Simulation summary

ferroelectric orthorhombic HfO₂, -1% biaxial strain in the (100) plane by PET-OMAD-S (machine-learned potential) -> average volume per atom 11 Å³/atom; vs experiment: unstrained HfO2 (P21/c): volume = 11.53 Å³/atom (diffraction)
LiNbIrIn (space group F4̄3m) by BEEF-vdW -> average volume per atom 16 Å³/atom
VMnZn (space group I4mm) by SCAN+rVV10 -> average volume per atom 12 Å³/atom
AgBO₂ (space group C2/m) by HSE -> lowest zone-centre optic mode frequency (negative when imaginary) 73.17 cm^-1
CV₂ (space group P3̄m1), +5.4% shear strain between [0001] and [1-100] by DFT-LDA -> D(E) averaged from about 0.2 eV below to about 0.2 eV above E_F 0.536 states/eV per atom, mean Fermi speed 2.860 10⁵ m/s, strain energy E_s -2.004 meV per atom, shear stress -0.661 GPa
VFeCoGa (space group F4̄3m), +1.6% biaxial strain in the (001) plane by DFT-LDA -> D(E) averaged from about 0.2 eV below to about 0.2 eV above E_F 1.026 states/eV per atom, mean Fermi speed 1.428 10⁵ m/s, spin polarization P close to the Fermi level 46.24 %, largest atomic spin magnetic moment 0.456 μB
3R beta-CuCNS (space group R3m), -1% uniaxial strain along [11-20] by MACE-MPA-0 (machine-learned potential) -> average volume per atom 18 Å³/atom; vs experiment: unstrained CuCNS (Pbca): volume = 16.53 Å³/atom (diffraction)
La₂ScAu (space group P4mm) by GGA-PBEsol -> ρ_0λ within the basal plane 9.920 10⁻¹⁶ Ω m², ρλ along the c-axis 13.26 10⁻¹⁶ Ω m²
IrIn₂ (space group C2/m), +3% biaxial strain in the (001) plane by r²SCAN -> cell parameter a 9.887 Å, lattice parameter b 3.944 Å, unit-cell edge length c 7.368 Å, density 11.28 g/cc, avg. NN distance r_NN 2.729 Å, d_min(In–first shell) 2.741 Å
InB₃P₃Sb (space group R3m) by HISS (remark: doubtful) -> theoretical direct gap E_g,dir 1.255 eV
NaAlSi (space group P6₃/mmc) by vdW-DF3-opt2 -> ΔE_f 0.0 eV atom⁻¹
La₂YCu₃O₆ (space group C2/m) by optB86b-vdW (remark: doubtful: it includes the strain energy of another functional's geometry) -> ΔE_f -2.5 eV atom⁻¹